DFT results

[DFT-LDA] Bi₃Se₄ (R-3m): mean atomic volume = 27 Å3/atom [expt.: volume 29.67 Å³/atom (diffraction)]
[DFT-LDA] smithsonite (zinc carbonate) (R-3c): mean atomic volume = 9 Å3/atom [expt.: volume 9.39 Å³/atom (diffraction)]
[WC] MgCdSe₂ (P3m1): mean atomic volume = 28 Å3/atom
[GGA-PBEsol] Ca3P2 (P-3m1), +1% uniaxial strain along [11-20]: mean atomic volume = 25 Å3/atom
[DFT-LDA] SnCSi2O8 (Pmmm): mean atomic volume = 9 Å3/atom
[GGA-PBEsol] HgGeO₃ (R32), pressure: 12 GPa: mean atomic volume = 11 Å3/atom
[rigid-ion Morse (force field)] ilmenite-type zinc metasilicate, ε_[1-100] = -0.75%, uniaxial: mean atomic volume = 9 Å3/atom [expt.: unstrained ZnSiO3 (C2/c): volume 11.05 Å³/atom (diffraction)]
[SevenNet-0 (machine-learned potential)] rutile MgF2 (P42/mnm), +2% biaxial strain in the (001) plane: mean atomic volume = 12 Å3/atom [expt.: unstrained MgF2 (P42/mnm): volume 10.88 Å³/atom (diffraction)]
[GGA-PBE] Ba₂SnRuO₆ (P4/mmm): mean atomic volume = 14 Å3/atom
[PET-OMat-S+D3(BJ) (machine-learned potential)] Sb₄S₃Te₃ (C2/m): mean atomic volume = 28 Å3/atom
[r²SCAN] Nb₂Mo₃ (C2/m), ε_[100] = -1%, uniaxial: mean atomic volume = 16 Å3/atom
[GGA-PBEsol] rutile-type ZrO2 (P42/mnm), -2.25% biaxial strain in the (001) plane: mean atomic volume = 12 Å3/atom [expt.: unstrained ZrO2 (P21/c): volume 11.70 Å³/atom (diffraction)]
[SevenNet-0 (machine-learned potential)] GeTiO₄ (P6₃): mean atomic volume = 22 Å3/atom
[GGA-PBE] Ta₂Ni₃Si Laves phase: mean atomic volume = 13 Å3/atom
[GGA-PBEsol] lanthanum aluminate (P3m1): mean atomic volume = 13 Å3/atom [expt.: LaAlO3 (Pm-3m): volume 11.08 Å³/atom (diffraction)]
[DFT-LDA] 4H-silicon carbide: mean atomic volume = 10 Å3/atom [expt.: SiC (R3m): volume 10.36 Å³/atom (diffraction)]
[DFT-LDA] GaAlNSb (R3m), at 4 GPa: mean atomic volume = 17 Å3/atom
[GGA-PBE] rubidium hexafluoroantimonate (R-3): mean atomic volume = 17 Å3/atom
[GGA-PBEsol] HfSi₄C₃Ge₂ (P3m1): mean atomic volume = 14 Å3/atom
[SevenNet-0+D3(BJ) (machine-learned potential)] Sr₂HfTiO₆ (Fm-3m), ε_[001] = -3.6%, uniaxial: mean atomic volume = 13 Å3/atom
[MACE-MPA-0 (machine-learned potential)] InSc3AlN5 (R3m): mean atomic volume = 11 Å3/atom
[GGA-PBEsol] TiNbGe₂ (Cmmm): mean atomic volume = 16 Å3/atom
[GGA-PBEsol] MoNb₂CN₂ (P3m1): mean atomic volume = 10 Å3/atom
[PET-OMAD-S+D3(BJ) (machine-learned potential)] In2Al3As5 (R3m): mean atomic volume = 24 Å3/atom
[vdW-DF-cx] zinc blende SiGe: mean atomic volume = 22 Å3/atom
[GGA-PBE] YMnGa₃ (P4/mmm): mean atomic volume = 18 Å3/atom
[GGA-PBEsol] WRuIrCo (Pmmm): mean atomic volume = 13 Å3/atom
[optB88-vdW] lanthanum hexaboride (Pm-3m), ε_[001] = +0.75%, uniaxial: mean atomic volume = 10 Å3/atom [expt.: unstrained LaB6 (Pm-3m): volume 10.26 Å³/atom (diffraction)]
[PBE+D3(BJ)] HfZrS₂Se₂ (P3m1): mean atomic volume = 23 Å3/atom
[GGA-PBE] cadmium telluride, ε_[111] = -0.5%, uniaxial: mean atomic volume = 36 Å3/atom [expt.: unstrained CdTe (F-43m): volume 34.01 Å³/atom (diffraction)]
[SevenNet-0+D3(BJ) (machine-learned potential)] In₂GeSiO₇ (Cm): mean atomic volume = 13 Å3/atom
[GGA-PBEsol] Mg7ZnO8 (Cmmm): mean atomic volume = 9 Å3/atom